Computed values

1. Ca2NCl (R-3m), shear strain of +1.5% between the [1-100] and [11-20] directions: HSE06@PBE computed bandgap 3.6 eV
2. hexagonal LiO (P63/mmc): CAM-B3LYP computed bandgap 8.0 eV [experimental value: optical gap = 3.0 eV (powder, 295 K, UV/Vis diffuse reflectance)]